Computed values

Cd2STe (R3m) by HSE06 → calculated smallest direct gap 0.917 eV
hexagonal AlBNP (P-6m2) by PBEsol → calculated smallest direct gap 0.929 eV
Pb2ZrSnO6 (P4mm), -3.6% uniaxial strain along [001] by PBE → calculated smallest direct gap 2.429 eV
trigonal ScBN2 (P3m1) by PBE0 → calculated smallest direct gap 3.881 eV
antiperovskite Na3OCl, -1% biaxial strain in the (111) plane by PBEsol → calculated smallest direct gap 2.092 eV
hexagonal ordered W0.5Mo0.5Se2 (P-6m2), -2.4% biaxial strain in the (0001) plane by HSE06@PBE (remark: doubtful: the step to a band edge, which was taken from another method's bands, may not hold here) → calculated smallest direct gap 2.216 eV [expt.: unstrained W0.5Mo0.5Se2 (alloy, P63/mmc): smallest direct gap 1.6 eV (80 K, reflectance)]
tetragonal ordered Hf0.5Ti0.5O2 (P-4m2) by HSE06 → calculated smallest direct gap 3.924 eV
GaSe, sheet, -1.2% biaxial strain in its plane by AM05 → calculated smallest direct gap 2.420 eV
trigonal ordered Si0.5Ge0.5 (P3m1) by GW (G0W0 from PBEsol) → calculated smallest direct gap 1.105 eV
trigonal HfGeSi2O8 (P3m1), at 4.5 GPa by PBEsol → calculated smallest direct gap 4.416 eV
orthorhombic ordered W0.25Mo0.75S2 (Pmm2), +2% biaxial strain in the (010) plane, other dimensions held by HSE06@PBE → calculated smallest direct gap 1.955 eV
tetragonal HfCaO2S (P4/mmm) by PBE0 → calculated smallest direct gap 4.726 eV
trigonal ordered CdS0.25Se0.75 (P3m1) by MS2 → calculated smallest direct gap 0.986 eV
orthorhombic ordered W0.5Mo0.5O3 (Pmm2), +2.4% biaxial strain in the (001) plane by HSE06@PBE → calculated smallest direct gap 2.163 eV
tetragonal GaBP2 (P-4m2) by WC → calculated smallest direct gap 0.661 eV
pre-perovskite TiPbO3 by r²SCAN → calculated smallest direct gap 2.575 eV
orthorhombic Pb2PTaO6 (Amm2) by PBEsol → calculated smallest direct gap 1.738 eV
tetragonal GaAl5Y2N8 (P4/mmm), on the lattice of Y2Sc5GaN8 by PBE → calculated smallest direct gap 0.707 eV
rhombohedral NbTaLiNaO6 (R3), +3% biaxial strain in the (11-20) plane, other dimensions held by revPBE → calculated smallest direct gap 3.070 eV
orthorhombic ordered Sc0.75Al0.25N (Cmmm), -1% uniaxial strain along [001] by HSE06 → calculated smallest direct gap 1.271 eV
trigonal ZnHgAsI (P3m1) by HSE06 → calculated smallest direct gap 0.566 eV
tetragonal PbSrCl4 (P4/nmm) by HSE06@PBE → calculated smallest direct gap 4.567 eV
rhombohedral Zr3La4O12 (R-3), -1.6% biaxial strain in the (10-10) plane by r²SCAN → calculated smallest direct gap 4.439 eV
ZrSnS3Se (P3m1) by r²SCAN+rVV10 → calculated smallest direct gap 1.576 eV
tetragonal NbLaO4 (I41/a) by r²SCAN → calculated smallest direct gap 4.759 eV [expt.: NbLaO4 (monoclinic fergusonite, C2/c): band gap 4.35 eV (powder, UV-vis diffuse reflectance)]
trigonal ordered Cd0.25Zn0.75S (P3m1) by HSE06@PBE → calculated smallest direct gap 2.512 eV [expt.: Cd0.25Zn0.75S (alloy, P63mc): band gap 3.2 eV (film, optical absorption)]
Hf2ZrTiO8 (P2/m), +0.5% uniaxial strain along [001] by WC → calculated smallest direct gap 2.340 eV
monoclinic AgKH2O2 (Pm) by HSE06 → calculated smallest direct gap 2.691 eV
zinc-blende AlP (F-43m) by HSE06 → calculated smallest direct gap 4.181 eV [expt.: smallest direct gap 3.6 eV (cubic, 4.2 K, at Γ point)]
orthorhombic B2NP (Pmm2), at 0.5 GPa by HSE06@PBE → calculated smallest direct gap 2.274 eV
CuPt-ordered GaP0.5As0.5 (R3m) by GW (G0W0 from PBE) → calculated smallest direct gap 1.552 eV [expt.: GaP0.5As0.5 (alloy, F-43m): smallest direct gap 2.04 eV (polycrystal, 1e+17 carriers per cm³, 300 K, electroreflectance)]
monoclinic Ge2Sb2SeTe4 (Cm) by PBEsol (remark: doubtful: the gap is so narrow that the bands may be crossed or inverted) → calculated smallest direct gap 0.265 eV [expt.: Ge2Sb2SeTe4 (alloy, R-3m): band gap 0.59 eV (film, FTIR reflectance and ellipsometry)]